Formula; Symmetry; Case; Functional; Remark; Result; measured
In2GaAlAsP3; Cm, #8; -; DFT (PBEsol); -; "vt (polycrystal) 2.936 km s⁻¹; θD from the mean sound velocity 340.8 K"; -
ordered ZnS0.5Se0.5; Pmc2_1, #26; -; MACE-MPA-0 (machine-learned potential); -; V/N 22.0 Å³ per atom; -
Si2CO6; C2, #5; neutral H_i center, 36-atom cell; PBE+D3(BJ); -; "net spin magnetization integrated over the cell 1 μ_B; maximum local spin moment 0.414 μ_B"; -
MgS; F-43m, #216; -; DFT (PBEsol); -; V/N 22.6 Å³ per atom; MgS (Fm-3m): volume 17.61 Å³/atom (diffraction)
NiCuZn2; Pmmm, #47; (110)-oriented surface, 10.4 Å film; PET-OMat-S (machine-learned potential); -; γ_surf 1.22 J/m^2; -
PtS2; P-3m1, #164; two-dimensional structure, 4 layers; r²SCAN+rVV10; -; IP 5.52 eV; -
NiCu6; C2/m; -; r2SCAN meta-GGA; -; minimum atomic pair distance r_min 2.494 Å; -
Ga2Al3P2As3; Cm, #8; -; PET-OMat-S (machine-learned potential); -; formation energy -0.47 eV/atom; -
Hf2N2O; C2/c, #15; (001)-oriented surface, 4.8 Å film; r2SCAN meta-GGA; -; IP 2.64 eV; -
YAg4In; F-43m, #216; neutral V_In center, 24-atom cell, from the pure elements; DFT-LDA; doubtful; formation energy 2.26 eV; -
VCo3; I4/mmm, #139; -; rev-vdW-DF2; -; magnetization M 0.45 μ_B/atom; -
MnCoSn2O6; R3, #146; -; rigid-ion Morse (force field); not the ground state; V/N 11.7 Å³ per atom; -
CrMoN2; P3m1; neutral N vacancy (site 1 of 4), 32-atom cell; r2SCAN meta-GGA; -; density of states within about 0.4 eV of the Fermi energy 0.506 states/eV per atom; -
berndtite (SnS2); P-3m1, #164; two-dimensional structure, 2 layers; DFT-LDA; -; electron affinity (EA) 5.42 eV; SnS2 (P-3m1): electron affinity 4.16 eV (single crystal, 300 K, slight surface contamination, possible band bending, XPS and IPES)
omega-Ti; -; (10-10)-oriented surface, 12.9 Å film; RPBE; -; calculated energy band gap 0.00 eV; bulk Ti (P63/mmc): band gap 0 eV (a metal, no gap)
rutile CrO2; -; (001)-oriented surface, 5.8 Å film; r2SCAN meta-GGA; -; IP 6.75 eV; -
Mg2GaAl3O8; R-3m, #166; -; DFT (PBEsol); -; "calculated widest DOS gap near the Fermi level EF 4.418 eV; calculated E_LUMO − E_HOMO 4.418 eV"; -
Ni2Zn3Si; Fd-3m, #227; neutral V_Zn center, 24-atom cell; DFT (PBE); doubtful; density of states within about 0.4 eV of the Fermi energy 0.393 states/eV per atom; -
WGeSi; I4mm, #107; neutral B_i center, 27-atom cell, from the pure elements; DFT (PBEsol); -; formation energy 3.33 eV; -
Rb2S3; Cmc21; (100) surface, 11.3 Å film; DFT (PBE); -; γ_surf 0.20 J/m^2; -
BiSbTe3; R3m, #160; two-dimensional structure, 2 layers; PBE+D3(BJ); -; cleavage energy Ecl 0.47 J/m^2; -
RuPtAl2; Fm-3m, #225; Ga_Al center, 25% Ga; rev-vdW-DF2; -; density of states within about 0.4 eV of the Fermi energy 0.390 states/eV per atom; -
VNbN2; P3m1, #156; (11-20)-oriented surface, 6.2 Å film; DFT (PBE); -; γ_surf 1.35 J/m^2; -
TiTaNbC3; Imm2; -; MACE-MPA-0 (machine-learned potential); -; V/N 10.9 Å³ per atom; -
cristobalite-type GeO2; P4_12_12, #92; (001)-oriented surface, 5.5 Å film; HSE06@PBE; -; IP 9.53 eV; -
orthorhombic Mo2C; -; (001)-oriented surface, 5.2 Å film; DFT (PBEsol); -; WF 4.22 eV; Mo2C (phase not stated): work function 4.74 eV
GeSi3; P3m1; As substituting for Ge (next to 1 Ge and 3 Si), 1 in 9; DFT (PBE); -; substitution energy E_sub 0.45 eV; -
Ba2SrSi6; P-1, #2; Rb_Ba center, 1 in 8; r2SCAN meta-GGA; -; substitution energy E_sub 1.55 eV; -
SnGeSTe; R3m, #160; (11-20)-oriented surface, 8.3 Å film; r²SCAN+rVV10; -; IP 4.83 eV; -
TiH2; -; (110) film, about 8 Å thick; DFT (PBE); -; WF 3.17 eV; -
PbPTe3; R-3; sheet, 1 layer; r²SCAN+rVV10; -; electron affinity (EA) 4.02 eV; -
SnSi4C3Ge2; R3m; -; DFT (PBE); -; V/N 15.7 Å³ per atom; -